Computed values

Task: estimate the r2SCAN+rVV10 result for the (001) surface plane of barium lanthanum zinc telluride (BaLaZnTe$_{3}$) (space group Pnma).
Answer: surface energy γ 0.37 J m-2

Task: estimate the r2SCAN+rVV10 result for oxygen in an interstitial position in magnesium mercury telluride (MgHg$_{4}$Te$_{5}$) (space group I$\bar{4}$m2).
Answer: binding energy for single-O insertion 1.47 eV, relaxation volume of one O interstitial -7.8 Å³ and net spin moment change of the simulation cell after inserting one oxygen atom 0.00 Bohr magnetons

Q: What does RPBE give for intermetallic LaSnBi (space group Cmcm) (remark: −0.09 eV on another face)?
A: The adsorption energy of atomic hydrogen at the GGA-RPBE level is -0.36 eV.

Q: What does DFT (r2SCAN) give for intermetallic BaPd$_{2}$Zn$_{3}$ (space group P6/mmm)?
A: The volume is 19.6 A^3/atom.

Task: estimate the the RPA on parting layers (on PBEsol's orbitals, with r2SCAN+D4's spacing and relaxation) result for kawazulite (Bi$_{2}$Te$_{2}$Se).
Answer: RPA interlayer binding energy 17.9 meV/Å²

Q: What does r2SCANh give for CaMg8Cd7O16 (space group P-1)?
A: The calculated E$_{g}$^SOC is 3.10 eV, the density ρ is 5.97 g/cc and the energy relative to the most stable decomposition products is 64 meV atom⁻¹.

Measurements on Mn(NO3)2 (Pa-3) find a volume of 11.85 Å³/atom (diffraction).
Task: estimate the DFT (r2SCAN) result for Mn(NO3)2 (space group Pa-3).
Answer: volume 12.4 A^3/atom

When InF3 (R-3c) is measured, the formation enthalpy is -1189.9 kJ/mol (298 K).
Q: What does DFT (r2SCAN) give for indium fluoride (InF$_{3}$) (space group R$\bar{3}$c) (treated as non-magnetic)?
A: The ΔH$_{f}$ is -2.81 eV/atom.

Task: estimate the r2SCAN+rVV10 result for the (0001) surface of Ti2CS (space group P63/mmc).
Answer: workfunction 5.26 eV

Q: What does DFT (r2SCAN) give for La2CoO4 (space group P42/ncm)?
A: The density ρ is 6.89 g/cc, the energy relative to the most stable decomposition products is 28 meV atom⁻¹ and the crystal binding energy relative to isolated atoms is 6.37 eV/atom.

Task: estimate the r2SCAN+rVV10 result for copper manganese indium selenide (CuMnInSe$_{3}$) (space group Cm).
Answer: volume 24.3 A^3/atom

Q: What does r2SCAN+rVV10 give for Y$_{4}$Te$_{3}$Se$_{4}$ (space group C2/m)?
A: The ΔH$_{f}$ is -1.83 eV/atom.